Computed values

10H-ZnS (P63mc) | DFT (r2SCAN) | volume 19.6 Å³ per atom; vs experiment: volume 19.76 Å³/atom (10-layer polytype, diffraction)
ordered LaPtGe0.5Si2.5 (P4mm, tetragonal) | DFT (r2SCAN) | volume 18.7 Å³ per atom
NaSrSb (F-43m) | DFT (r2SCAN) | density 3.47 g/cm³ | energy above competing phases 52 meV/atom | cohesive energy 2.78 eV/atom
K2SrSnI6 (potassium strontium tin iodide) (P21/c, monoclinic) | DFT (r2SCAN) | calculated least direct gap 3.19 eV
Sc2Mo3Zn (P63/mmc) | DFT (PBE) | magnetic moment 0.00 μB per atom
Cu2O3 (P21/m) | r2SCAN+rVV10 | density 5.83 g/cm³ | energy above competing phases 83 meV/atom | cohesive energy 3.95 eV/atom
CuCl (cuprous chloride) (P-43m, cubic) | r2SCAN+rVV10 | formation energy -0.55 eV per atom; vs experiment: CuCl (F-43m): formation enthalpy -137.2 kJ/mol
ordered Na0.5Li0.5BaH3 (R-3m, rhombohedral) | DFT (r2SCAN) | formation energy -0.53 eV per atom
Rb2SbF5 (rubidium pentafluoroantimonate) (I4mm, tetragonal) | hybrid DFT (HSE06) | calculated least direct gap 6.37 eV
ordered Hg0.5Cd0.5B2O4 (P-4, tetragonal) | DFT (r2SCAN) | volume 9.4 Å³ per atom
Rb2NaLuBr6 (rubidium sodium lutetium bromide) (I4/m, tetragonal) | DD-RSH-CAM with spin-orbit coupling | calculated band gap 7.36 eV
Ni3Ga3Ge4 (nickel gallium germanide) (I4mm, tetragonal) | DFT (r2SCAN) | volume 14.9 Å³ per atom
AlB2-type vanadium diboride | DFT (r2SCAN) | formation energy -0.77 eV per atom; vs experiment: formation enthalpy -212.1 kJ/mol (298 K, solute-solvent drop calorimetry)
BaBiSb (barium bismuth antimonide) (P21/m, monoclinic) | DFT (r2SCAN) | calculated band gap 0.00 eV
Li2CuTaSe4 (lithium copper tantalum selenide) (P-42m, tetragonal) | hybrid DFT (HSE06) | volume 28.3 Å³ per atom
SrMgGeF6 (Pmn21, orthorhombic) | r2SCAN+rVV10 | volume 14.0 Å³ per atom
InI2Br (P1) | hybrid DFT (HSE06) | calculated band gap 2.62 eV
LiCuO2 (lithium copper oxide) (C2/m, monoclinic) | hybrid DFT (HSE06) | calculated least direct gap 2.81 eV
CsCdSb (cesium cadmium antimonide) (P63/mmc, hexagonal) | DFT (r2SCAN) | calculated band gap 0.41 eV
RuVCl6 (ruthenium vanadium chloride) (C2, monoclinic) | r2SCAN+U+rVV10 | formation energy -1.11 eV per atom
Lu3InS6 (lutetium indium sulfide) (Fdd2, orthorhombic) | DFT (r2SCAN) | formation energy -1.88 eV per atom
KCuZrS3 (potassium copper zirconium sulfide) (Cmcm, orthorhombic) | DFT (PBE) | density 3.63 g/cm³ | energy above competing phases -95 meV/atom | cohesive energy 4.59 eV/atom
SiF3 (C2/m, monoclinic) | hybrid DFT (HSE06) | calculated least direct gap 8.17 eV
Cs-Pt-Au compound Cs5PtAu3 (Cmcm, orthorhombic) | hybrid DFT (HSE06) | calculated least direct gap 1.98 eV